crystal	space group	system	method	remark	result	experiment
W₂Mo(001) surface	No. 139	9.4 Å thick	BLYP	doubtful: it includes the strain energy of another functional's geometry	surface energy per unit area 3.32 J m-2	-
Ta2O5	Cmmm	(010) surface, 19.4 Å film	PBE0@PBE	-	calculated bandgap energy 3.48 eV	bulk Ta2O5 (phase not stated): band gap 4.0 eV
β-Ge3N4	P63/m	(0001) surface, 6.2 Å film	DFT (LDA)	-	ionisation energy 6.30 eV	-
LuAlO₃	No. 74	-	DFT-PBEsol	-	calculated bandgap energy 4.47 eV	-
LaIrGe3	I4mm	(100) surface, 4.4 Å film	DFT-PBEsol	-	surface energy per unit area 1.20 J m-2	-
ordered Ta₀.₅Nb₀.₅Ru	No. 123	-	DFT-PBEsol	doubtful: it includes the strain energy of another functional's geometry	ΔE_f -0.26 eV per atom	-
PtCuAl₄(100) surface	No. 97	9.1 Å thick	DFT (LDA)	-	E_vac − E_F 4.30 eV	-
MnP-type PtGe	No. 62	-	DFT-PBEsol	-	unit-cell edge length a 5.741 Å; b lattice parameter 3.696 Å; length of lattice vector c 6.099 Å; crystal density 13.74 g cm⁻³; average distance from each atom to its closest neighbor 2.488 Å; shortest interatomic distance d_min 2.488 Å	a = 5.732, b = 3.701, c = 6.088 Å (diffraction, on the paper's own axes)